DFT results

crystal & space group & theory & cell volume per atom [Å³/atom] & experimental value \\
\hline
spiroffite (Mn$_{2}$Te$_{3}$O$_{8}$) & - & r2SCAN+U & 15.9 & volume = 15.67 Å³/atom (diffraction) \\
orthorhombic TbFeC$_{2}$ & Amm2, #38 & r2SCAN & 12.5 & - \\
orthorhombic CsBaPS$_{4}$ & Pnma, #62 & r2SCAN+rVV10 & 28.3 & - \\
tetragonal CeMg$_{2}$H$_{7}$ & P4$_{1}$2$_{1}$2, #92 & r2SCAN & 9.3 & - \\
rhombohedral NaH$_{6}$TeO$_{6}$F & R3, #146 & r2SCAN+rVV10 & 9.1 & - \\
Y2CF2 & P-3m1 & r2SCAN & 14.7 & - \\
BaMn2O4(O2)2 & Fddd & r2SCAN & 13.4 & - \\
monoclinic Ca$_{2}$MnRhO$_{6}$ & P2$_{1}$/m, #11 & r2SCAN+U & 10.9 & - \\
monoclinic BiPO$_{4}$ & P2$_{1}$/m, #11 & r2SCAN & 13.6 & volume = 13.44 Å³/atom (diffraction) \\
Ba3SrIrO6 & R-3c & r2SCAN & 16.8 & - \\
monoclinic TcO$_{3}$F & P2$_{1}$/c, #14 & r2SCAN+rVV10 & 13.0 & volume = 13.40 Å³/atom (158 K, diffraction) \\
cubic Hf$_{3}$Zn$_{3}$N & Fd$\bar{3}$m, #227 & r2SCAN & 15.2 & - \\
orthorhombic Rb$_{2}$SiAs$_{2}$ & Ibam, #72 & r2SCAN+rVV10 & 31.7 & - \\
orthorhombic RbSc$_{3}$F$_{10}$ & Pmma, #51 & r2SCAN & 14.2 & - \\
monoclinic Li$_{3}$NbO$_{4}$ & P2/c, #13 & r2SCAN & 9.3 & Li3NbO4 (C2/m): volume = 9.39 Å³/atom (20 K, diffraction) \\
Ga5P3Se2S & Pmm2 & r2SCAN & 22.0 & - \\
monoclinic Cd$_{3}$Te$_{2}$Se & Cc, #9 & r2SCAN+rVV10 & 32.4 & - \\
orthorhombic Gd(SO$_{4}$)F & Pnma, #62 & r2SCAN & 13.7 & - \\
ZnSnP2 & P-4m2 & r2SCAN & 22.6 & - \\
orthorhombic Sr$_{2}$MnAs$_{2}$ & Ibam, #72 & r2SCAN+rVV10 & 26.9 & - \\
orthorhombic SrAu$_{2}$(SO$_{4}$)$_{4}$ & Fddd, #70 & r2SCAN & 16.2 & - \\
orthorhombic CdGeAsP & I2$_{1}$2$_{1}$2$_{1}$, #24 & r2SCAN & 23.8 & - \\
Ca3AsN & Pm-3m & r2SCAN & 21.3 & Ca3AsN (Pnma): volume = 21.59 Å³/atom (diffraction) \\
monoclinic BaCuFeF$_{7}$ & Cc, #9 & r2SCAN+U & 13.2 & volume = 13.19 Å³/atom (diffraction) \\